Experimentally, MoO3 (orthorhombic alpha-MoO3, Pnma) has a smallest direct gap of 3.2 eV (nanostructure, diffuse reflectance spectroscopy). With HSE, we obtain for molybdic anhydride-II (P21/m) a calculated direct band gap of 4.23 eV.
With GGA-PBE, we obtain for Mn2NiCl6 (P-1) a largest site-resolved magnetic moment of 4.26 μB, a magnetisation μ_0M of 0.49 T and an energetic preference for ferromagnetism over the lowest-lying alternative ordering of -118 meV per magnetic atom.
With GGA-PBE, we obtain for PrZn3 (Pnma) a density ρ of 6.98 g cm⁻³, a decomposition energy (negative if stable) of 4 meV/atom and a density of states at the Fermi energy of 0.79 per eV per atom.
With r2SCAN+U, we obtain for Cr3CoLi3O8 (R-3m) a calculated direct band gap of 1.03 eV.
Calculations on Mn2C (Pnnm) (transition: Curie) with PBE linear response yield a θ_CW (linear response) of 773 K.
Calculations on Fe6Ga2C (Fm-3m) with r²SCAN yield a magnetic moment per atom of 0.00 μ_B/atom.
With r²SCAN, we obtain for KNbB2O6 (R-3m) a magnetic moment per atom of 0.00 μ_B/atom.
With r2SCAN+rVV10, we obtain for KCuCl3 (Cmcm) a largest site-resolved magnetic moment of 0.58 μB, a magnetisation μ_0M of 0.00 T and an energetic preference for ferromagnetism over the lowest-lying alternative ordering of -2 meV per magnetic atom.
With r2SCAN with spin-orbit coupling in second variation, we obtain for WMnF5 (I-4) an orbital magnetic moment of the most magnetic atom (r2SCAN) of 0.004 μB.
Experiment gives K2SnBr6 (phase not stated) a density of 3.783 g/cm³. Calculations on K2SnBr6 (potassium hexabromostannate(IV)) (P21/c) with GGA-PBE yield a density ρ of 3.43 g cm⁻³, a decomposition energy (negative if stable) of -29 meV/atom and an atomization energy per atom of 2.66 eV per atom.
With r2SCAN+rVV10, we obtain for BaFe2As2 (I4/mmm) an enthalpy of formation of -0.69 eV per atom.
Experimentally, MnTe (P63/mmc) has a band gap of 1.27 eV. Calculations on rock salt manganese monotelluride (Fm-3m) with HSE yield a calculated bandgap energy of 0.94 eV.